RPBE predicts that trigonal MgSiNSb [P3m1] (uniaxial strain ε = +1% along [0001]) (remark: without LO-TO splitting) has a highest optical phonon frequency at Γ of 828 cm⁻¹.

PBEsol+D3 predicts that trigonal MgCdSe$_2$ [P3m1] has a mean atomic volume of 26.2 Å³ per atom.

optB86b-vdW gives orthorhombic TiNbSi$_2$ [Immm] (+1% (001) biaxial strain) a mean density of states in a window of roughly ±0.2 eV centred on E$_F$ of 0.472 states/eV per atom and a Fermi-surface average of v$_F$ of 5.432 10⁵ m/s.

AM05 predicts that rhombohedral BiAlO$_3$ [R3c] has a calculated energy band gap of 2.87 eV.

PBE gives rhombohedral GeSi$_3$ [R3m] (+1.5% (0001) biaxial strain) a mean atomic volume of 21.8 Å³ per atom.

PBEsol predicts that trigonal titanium(IV) oxide [P3$_2$21] (remark: doubtful) has a harmonic mean of the directional hole effective masses of 1.679 m0. Experimentally, TiO2 (anatase, I41/amd) has a hole mass of 0.8 m_e (298 K).

PBEsol gives a sheet of GeSnS$_2$Se$_2$ (+1.2% uniaxial strain along the shortest lattice vector) a harmonic mean of the directional hole effective masses of 0.437 m0, a strain-induced change in total energy of 1.035 meV/atom and an in-plane uniaxial stress (+ tensile, − compressive) of 0.794 N/m.

MACE-MPA-0+D3(BJ) (machine-learned potential) gives rhombohedral La$_2$GeBr$_2$ [R$\bar{3}$m] a G$_{Hill}$ of 9.26 GPa, a polycrystalline Young's modulus (Hill) of 24.12 GPa, a C11 of 53.65 GPa, a C12 of 20.88 GPa, a C13 of 6.88 GPa and a C33 of 25.20 GPa.

rev-vdW-DF2 predicts that trigonal Ge$_2$BiGaSe$_5$ [P3m1] has a heat of formation of -0.30 eV per atom.

PBE predicts that cubic GeSiO$_4$ [F$\bar{4}$3m] (keeping the ZrSiO$_4$ lattice) (remark: without LO-TO splitting) has a highest optical phonon frequency at Γ of 786 cm⁻¹.

LDA predicts that trigonal Ga$_2$AlN$_3$ [P3m1] (uniaxial strain ε = -1.2% along [11$\bar{2}$0]) has a calculated energy band gap of 2.61 eV. When Ga2AlN3 (alloy, P63mc) is measured, the band gap is 4.09 eV (film, photoluminescence peak).

HSE06 gives a sheet of nickelous bromide a VBM depth below vacuum of 7.33 eV.